Sr₂TiSnO₆ (space group #225) ((001) in-plane biaxial strain of -2%) was studied in DFT-PBEsol, where its E_strain equals 12.49 meV per atom and its mean in-plane stress σ∥ (positive = tensile) equals -7.977 GPa.
Experimentally, Si (Fd-3m) has a band gap of 1.1 eV (diamond structure, 0 K). diamond cubic Si was studied in DFT-r2SCAN, where its computed band gap equals 0.78 eV.
In6Al2P7As (space group P3m1) (on the lattice of Ga6Al2P7As) was studied in DFT-HSE06, where its computed band gap equals 1.78 eV.
BaSr₂S₃ (space group #164) was studied in DFT-PBEsol, where its a-axis lattice constant equals 4.304 Å, its c equals 10.57 Å, its ρ_calc equals 4.002 g/cm^3 and its average nearest-neighbor distance equals 3.027 Å.
Within DFT-r2SCAN, ScSb₂FeO₆ (space group #160) (remark: doubtful: it includes the strain energy of another functional's geometry) is found to have a formation energy per atom of -2.04 eV atom⁻¹.
Experiment gives Pr3InO (Pm-3m) a volume of 24.73 Å³/atom (120 K, diffraction). Pr₃InO (space group #221) was studied in r²SCAN+rVV10, where its atomic volume equals 24.9 Å³ per atom.
Within DFT-PBE, Mn6AuGaC2 (space group P4/mmm) (remark: doubtful) is found to have a D(EF) of 0.623 states/eV per atom and a spin polarisation of the electronic states near the Fermi level of -55.05 %.
YBaCuFeO₅ (space group #99) was studied in DFT (LDA), where its computed band gap equals 0.00 eV.